Ba2SrCl6 [P-62m] by GGA-PBEsol → hole effective mass (harmonic mean over directions) 1.147 mₑ, isotropic shear modulus μ (Hill approximation) 17.83 GPa, Hill Young's modulus E$_{H}$ 46.63 GPa, elastic constant C$_{11}$ 65.51 GPa, elastic constant C$_{12}$ 33.44 GPa, elastic constant C$_{13}$ 27.39 GPa
MoSeTe [R3m], sheet, 1 layer by PBE+D3(BJ) → hole effective mass (harmonic mean over directions) 0.872 mₑ
2H-WSSe, sheet, layer count 2 by GLLB-SC → hole effective mass (harmonic mean over directions) 1.064 mₑ
Cd3ZnSe4 [Pmm2] by GGA-PBE → hole effective mass (harmonic mean over directions) 0.158 mₑ, isotropic shear modulus μ (Hill approximation) 17.29 GPa, Hill Young's modulus E$_{H}$ 46.21 GPa
WSeTe [P6$_{3}$mc], sheet, 1 monolayer by DFT-LDA → hole effective mass (harmonic mean over directions) 0.519 mₑ
Pb$_{2}$MoWO$_{8}$ [I-4] by GGA-PBE → hole effective mass (harmonic mean over directions) 1.495 mₑ
ScInO$_{3}$ [P-3m1] by r²SCAN → hole effective mass (harmonic mean over directions) 2.386 mₑ
ScGaAl$_{2}$N$_{4}$ [P4mm] by GGA-PBE → hole effective mass (harmonic mean over directions) 0.316 mₑ
zinc-blende AlP [F-43m] by GGA-PBE → hole effective mass (harmonic mean over directions) 0.348 mₑ
Al$_{2}$InGa$_{3}$N$_{6}$ [P31m] by GGA-PBE → hole effective mass (harmonic mean over directions) 0.503 mₑ
MoO$_{3}$-II, sheet, 1 monolayer by SCAN → hole effective mass (harmonic mean over directions) 1.172 mₑ
Pb$_{3}$STe$_{2}$ [I4/mmm] by PW91 (remark: doubtful: the gap is so narrow that the bands may be inverted) → hole effective mass (harmonic mean over directions) 0.128 mₑ
PbBr$_{2}$ [Pnma], sheet, 1 monolayer by DFT-LDA (remark: doubtful) → hole effective mass (harmonic mean over directions) 1.496 mₑ
RbK2AgCr2O8 [P-3m1] by GGA-PBE (remark: doubtful) → hole effective mass (harmonic mean over directions) 6.589 mₑ
3R-MoSe$_{2}$ by PBE+D3(BJ) → hole effective mass (harmonic mean over directions) 0.888 mₑ; vs expt.: MoSe2 (P63/mmc): hole mass = 0.6 m_e (monolayer, 80 K, micro-ARPES)
Sn$_{2}$Hf$_{3}$GeSi$_{2}$O$_{16}$ [Pmm2] by GGA-PBEsol → hole effective mass (harmonic mean over directions) 1.678 mₑ, E$_{mix}$ (ref. SnGe$_{2}$SiO$_{8}$ and SnHf$_{2}$SiO$_{8}$, both Imm2) 17.27 meV atom⁻¹